DFT results

* Mg2Y2LuIn (space group P-3m1): MACE-MPA-0 (machine-learned potential) isotropic shear modulus μ (Hill approximation) 27.55 GPa, isotropic Young's modulus in the Voigt–Reuss–Hill (VRH) scheme 69.94 GPa, C11 99.14 GPa, C12 30.55 GPa, C13 21.29 GPa, C33 110.7 GPa
* KLi2F3 (space group I4/mmm, No. 139): PET-MAD-S 1.6 (machine-learned potential) mean atomic volume 11.4 Å^3/atom
* Ga2B4As3Sb3 (space group P3m1, No. 156): PET-OMat-S (machine-learned potential) mean atomic volume 19.3 Å^3/atom
* KAuI2 (potassium diiodoaurate) (space group C2/m, No. 12): PBEsol bulk modulus K 6 GPa
* ordered Ga0.8Al0.2P0.4As0.6 (space group R3m, No. 160), -3% biaxial strain in the (0001) plane: HSE06 lattice constant a 3.838 Å, cell parameter along the c axis 49.16 Å, ρ_calc 4.707 g/cm^3, average nearest-neighbor distance 2.372 Å, minimum first-shell coordination distance d_min of P 2.354 Å, d_max from P to its first coordination shell 2.367 Å
* LiScSTe (space group P3m1, No. 156): PBEsol orientationally averaged effective hole mass (harmonic average) 0.289 m_0, isotropic shear modulus μ (Hill approximation) 12.70 GPa, isotropic Young's modulus in the Voigt–Reuss–Hill (VRH) scheme 34.89 GPa, C11 87.46 GPa, C12 30.67 GPa
* B5P4Sb (space group Imm2, No. 44): LDA mean atomic volume 12.4 Å^3/atom
* PbTe (lead(II) telluride) (space group P63/mmc, No. 194), -2.4% biaxial strain in the (11-20) plane: LC-ωPBE+SOC calculated minimum direct energy gap 2.968 eV, E_strained − E_unstrained 8.825 meV per atom, ⟨σ∥⟩ (tension positive) -1.696 GPa [experiment: unstrained PbTe (rocksalt, Fm-3m): smallest direct gap 0.32 eV (300 K)]
* Ag2HgGeSe4 (space group I-42m, No. 121): PBEsol E_form -0.02 eV per atom
* ZrVC (space group C2/m, No. 12): vdW-DF3-opt1 density of states within about 0.2 eV of the Fermi energy 0.729 states/eV per atom
* ordered ZnS0.4Se0.2Te0.4 (space group Cm, No. 8), -1% biaxial strain in the (001) plane: r2SCAN+rVV10 calculated minimum direct energy gap 1.540 eV
* Sc3InS6 (space group R3, No. 146): PBEsol lowest q = 0 optical phonon frequency ν_opt (minus sign if imaginary) 86.51 1/cm, mean electronic dielectric constant ε∞ 8.963, isotropically averaged refractive index n(λ → ∞) 2.994, linear birefringence (e-ray index minus o-ray index) 0.027
* CsRb2I3 (space group P-3m1, No. 164): N12 (remark: without LO-TO splitting) highest optical phonon frequency at Γ 83 1/cm
* LiReCl6 (space group C2/m, No. 12): LDA (remark: doubtful: it includes the strain energy of another functional's geometry) E_form -1.04 eV per atom
* SnMoGe2 (space group Pmc21): AM05 mean atomic volume 20.1 Å^3/atom
* CsLaZnTe3 (space group Cmcm, No. 63): r2SCAN ρ_calc 5.014 g/cm^3, average nearest-neighbor distance 2.977 Å, lattice constant a 4.583 Å, cell length b 17.01 Å, cell parameter along the c axis 12.23 Å, mean interatomic distance between zinc and its 4 nearest neighbouring atoms 2.730 Å [experiment: density 5.248 g/cm³ (orthorhombic, 153 K, calculated from X-ray cell), a = 4.536, b = 16.62, c = 12.085 Å (153 K, diffraction, on the paper's own axes)]